First-principles data

TaPd6Al (space group P4/mmm), -1% uniaxial strain along [001]
functional: HSE06
theoretical E_g: 0.00 eV

Fe2Pt5Zn (space group I4/mmm), alternating spin-up and spin-down (100) planes
functional: r2SCAN
crystallographic density D_x: 16.60 g/cc
mean NN distance: 2.656 Å

ScZrBi (space group P4/nmm)
functional: PET-OMat-S (machine-learned potential)
V/N: 24.8 Å³ per atom

Ti2Au2AlGa (space group P-4m2)
functional: PBEsol+DMFT
long-time d-shell moment in the paramagnet (maximum over sites): 0.060 μ_B
max. instantaneous d moment: 1.635 μ_B

Ti2Cu3Al (space group Cmmm)
functional: BEEF-vdW
magnetic moment per atom: 0.25 Bohr magnetons per atom

HfTi2SnS8 (space group P3m1), at a pressure of 3 GPa
functional: HSE06+D3
theoretical E_g: 0.98 eV

2H-LiTaS2 (space group P63/mmc), -1.5% uniaxial deformation along [1-100], cell otherwise fixed
functional: HSE06@PBE
theoretical lowest direct bandgap: 2.067 eV

Fe2NiSn (space group P4/mmm), on the lattice of Ir2NiSn
functional: LAK
theoretical E_g: 0.00 eV

C4H4Cl2 (space group P-1), at a pressure of 6 GPa
functional: r2SCAN+D3(BJ)
electron band mass: 0.71 m0

BaMg2Au3 (space group P4/mmm)
functional: PET-OMat-S (machine-learned potential)
softest optical mode frequency at q = 0 (negative if unstable): 42.26 cm⁻¹

AuSn (space group Cmmm)
functional: PBEsol
E_form: -0.05 eV per atom
experiment: AuSn (P63/mmc): formation enthalpy = -0.158 eV per atom (at 273 K, by metal solution calorimetry)

TaRuCo2 (space group I4/mmm), ε_biax = -0.8% in the (001) plane
functional: LDA
DOS near E_F (about ±0.2 eV): 0.846 states/eV per atom
⟨v_F⟩: 2.990 10⁵ m/s